Calculated properties

hexagonal chromium monohydride | rVV10 | heat of formation: 0.0 eV per atom [lab value: formation enthalpy = -6 kJ/mol (298 to 423 K)]
dicopper antimonide (Cu2Sb) (P4/nmm) | SCAN | cell parameter a: 3.969 Å | c lattice constant: 6.045 Å [lab value: a = 4.001, c = 6.104 Å (C38 (Cu2Sb type))]
CaFeSi2O6 (C2/c) | r²SCAN, Reuss's bound, as under hydrostatic pressure | incompressibility: 114 GPa [lab value: bulk modulus = 120 GPa (hedenbergite, single crystal, 298 K, adiabatic)]
Y5Pb3 (P63/mcm) | HSE | cell parameter a: 9.018 Å | c lattice constant: 6.652 Å
diaspore (AlO(OH)) (Pnma) | vdW-DF3-opt2 | elastic tensor component C33: 266 GPa | elastic tensor component C44: 94.0 GPa | elastic tensor component C66: 126 GPa
CuSiO3·H2O (R-3) | SCAN | Cu spin moment: 0.73 μ_B
half-Heusler niobium iron antimonide | r²SCAN+rVV10 | heat of formation: -0.3 eV per atom
rhombohedral bismuth ferrite | vdW-DF3-opt2 | elastic tensor component C33: 144 GPa | elastic tensor component C44: 36.4 GPa | elastic tensor component C66: 44.5 GPa [lab value: C44 = 40 GPa (by acoustic pump-probe spectroscopy, on a single crystal)]
ZnAl2O4 spinel (Fd-3m) | r²SCAN+D3 | volume: 9 Å³/atom [lab value: volume = 9.44 Å³/atom (diffraction)]
inverse spinel cobalt gallate (Imma) | vdW-DF2 | Co spin moment: 2.45 μ_B
ceria (CeO2) (Fm-3m) | HSE | heat of formation: -3.5 eV per atom [lab value: formation enthalpy = -1090 kJ/mol (cubic)]
wurtzite cadmium selenide | PET-OMAD, harmonic, on a structure that the potential relaxed and DFT didn't (remark: without LO-TO splitting) | top zone-centre optical mode: 184 cm⁻¹
kotoite (magnesium orthoborate) | PBE+D3 | ε_inf: 2.90
Th3Si2 (P4/mbm) | r²SCANh | heat of formation: -0.7 eV per atom [lab value: formation enthalpy = -279.6 kJ/mol, or -0.5796 eV/atom (298 K)]
cerussite (PbCO3) (Pnma) | DFT-LDA | volume: 13 Å³/atom [lab value: volume = 13.54 Å³/atom (diffraction)]
sodium borohydride (NaBH4) (P42/nmc) | r²SCAN+D4 | shear modulus (isotropic average): 13.1 GPa | orientation-averaged Young's modulus: 32.9 GPa | ν_iso: 0.259